When ZnMg2O3 in P-3m1 (+2% uniaxial strain along [0001]) is calculated with DFT (PBE), the lowest zone-center optical phonon frequency (negative if imaginary) is 121.5 cm^-1.
When hcp magnesium metal in P63/mmc (-1% biaxial strain in the (0001) plane) is calculated with EAM (force field), the lowest zone-center optical phonon frequency (negative if imaginary) is 118.3 cm^-1.
When rutile titania (+2% uniaxial strain along [100], other dimensions held) is calculated with DFT (PBEsol), the lowest zone-center optical phonon frequency (negative if imaginary) is -57.65 cm^-1, the relative permittivity ε_r (electronic contribution, averaged over directions) is 7.941 and the isotropically averaged refractive index n(λ → ∞) is 2.818. Measurements on unstrained TiO2 (P42/mnm) find an electronic permittivity of 6.34 (average over crystal directions). Measurements on unstrained TiO2 (rutile, P42/mnm) find a refractive index of 2.7 (in air).
We ran PET-OMat-S (machine-learned potential) on ZrN in P63/mmc (-4.5% biaxial strain in the (0001) plane) and found that its lowest zone-center optical phonon frequency (negative if imaginary) is 175.6 cm^-1.
When TiZrHf2Se8 in I-42m is calculated with SevenNet-0 (machine-learned potential), the lowest zone-center optical phonon frequency (negative if imaginary) is 31.99 cm^-1.
We ran SevenNet-0 (machine-learned potential) on skutterudite iridium triantimonide (-2.4% uniaxial strain along [111], other dimensions held) and found that its lowest zone-center optical phonon frequency (negative if imaginary) is 48.64 cm^-1.
We ran SevenNet-0 (machine-learned potential) on MnVBi2 in P-3m1 and found that its lowest zone-center optical phonon frequency (negative if imaginary) is 85.84 cm^-1.
When bismuth orthovanadate in Cmmm (on the lattice of BiNbO4) is calculated with SevenNet-l3i5 (machine-learned potential), the lowest zone-center optical phonon frequency (negative if imaginary) is -268.3 cm^-1.
We ran optB88-vdW on wurtzite lithium chloride and found that its lowest zone-center optical phonon frequency (negative if imaginary) is 70.79 cm^-1.
We ran PET-OMAD-S (machine-learned potential) on Li4Au2AlPb in R3m and found that its lowest zone-center optical phonon frequency (negative if imaginary) is 44.85 cm^-1.
We ran MACE-MPA-0 (machine-learned potential) on MnCuHg2 in P4/mmm and found that its lowest zone-center optical phonon frequency (negative if imaginary) is 53.38 cm^-1.
When AlGaCu2O4 in P-3m1 is calculated with r2SCAN meta-GGA, the lowest zone-center optical phonon frequency (negative if imaginary) is 63.19 cm^-1.
When ordered W0.5Mo0.5Si2 in Cmmm (+3% biaxial strain in the (100) plane) is calculated with DFT-LDA, the lowest zone-center optical phonon frequency (negative if imaginary) is 164.3 cm^-1.
When AuLi2Cl3 in P-3m1 is calculated with PET-OMAD-S (machine-learned potential), the lowest zone-center optical phonon frequency (negative if imaginary) is -84.20 cm^-1.
We ran DFT (PBEsol) on ScMg2Se3F in P-6m2 (+1.5% biaxial strain in the (0001) plane) and found that its lowest zone-center optical phonon frequency (negative if imaginary) is 83.44 cm^-1, its relative permittivity ε_r (electronic contribution, averaged over directions) is 7.865 and its isotropically averaged refractive index n(λ → ∞) is 2.804.
We ran DFT (PBEsol) on CuPtLi in Imma and found that its lowest zone-center optical phonon frequency (negative if imaginary) is 34.49 cm^-1.
When B2NP in R3m (+1% biaxial strain in the (0001) plane) is calculated with GFN1-xTB (tight binding), the lowest zone-center optical phonon frequency (negative if imaginary) is 281.2 cm^-1.
When Zr3N4 in I-43d is calculated with DFT (PBEsol), the lowest zone-center optical phonon frequency (negative if imaginary) is 59.57 cm^-1 and the relative permittivity ε_r (electronic contribution, averaged over directions) is 7.373.
We ran DFT (PBEsol) on a 2D sheet of SnCuO2 (+1.5% biaxial strain in its plane) and found that its lowest zone-center optical phonon frequency (negative if imaginary) is 150.3 cm^-1.
We ran DFT (PBEsol) on rhenium in P63/mmc and found that its lowest zone-center optical phonon frequency (negative if imaginary) is 86.51 cm^-1.
When Ge3Si in P-3m1 (-0.8% uniaxial strain along [0001]) is calculated with RPBE, the lowest zone-center optical phonon frequency (negative if imaginary) is 53.95 cm^-1.
We ran SevenNet-0 (machine-learned potential) on InAuCs2Br6 in Fm-3m (on the lattice of Cs2AgInBr6) and found that its lowest zone-center optical phonon frequency (negative if imaginary) is -71.66 cm^-1.
We ran PET-OMat-S (machine-learned potential) on SnCoCuAg in R3m and found that its lowest zone-center optical phonon frequency (negative if imaginary) is -32.43 cm^-1.
We ran MACE-MPA-0 (machine-learned potential) on Cu5Pt in C2/m and found that its lowest zone-center optical phonon frequency (negative if imaginary) is 90.26 cm^-1.